Computed values

crystal & space group & case & functional & V/N [Å³ per atom] & experimental value \\
\hline
Mo3Cr3Sn2 & #155 & - & PBE & 15.5 & - \\
BaCaZr2O6 & #65 & - & r²SCAN+rVV10 & 14.0 & - \\
YCoGa5 & #123 & (001) in-plane biaxial strain of +1.5% & PET-OMAD-S (machine-learned potential) & 17.0 & - \\
Ga7AlAs8 & Cm & +2% biaxial strain in the (100) plane & PET-OMAD-S (machine-learned potential) & 23.5 & - \\
cubic perovskite PbSnO3 & #221 & uniaxially strained by -1% along [001] & PBEsol & 13.5 & unstrained PbSnO3 (Fd-3m): volume 15.39 Å³/atom (diffraction) \\
Li2SbNbO6 & #148 & - & PBEsol & 10.6 & - \\
FeIr2NbO8 & Imm2 & - & LDA & 10.1 & - \\
Nb4Cr4CN3 & #38 & - & PBEsol & 11.0 & - \\
Ti2Mo3Ni & #8 & - & PBE & 15.3 & - \\
CoPt3GeSi3 & #6 & - & PBEsol & 14.3 & - \\
WS3 & #221 & under 4 GPa pressure & PBEsol & 24.1 & - \\
CsRbAl2BrCl5 & #44 & - & PBE+D3 & 30.2 & - \\
Sn4SSe2Te & #6 & - & optB88-vdW & 30.7 & - \\
TaNbO5 & #6 & uniaxially strained by +2% along [100] & PET-MAD-S 1.6 (machine-learned potential) & 13.9 & - \\
MnCoPt3Ni3 & P-4m2 & - & MACE-MPA-0 (machine-learned potential) & 13.2 & - \\
LaYAl2O6 & #155 & (0001) in-plane biaxial strain of -1% & SevenNet-0 (machine-learned potential) & 10.7 & - \\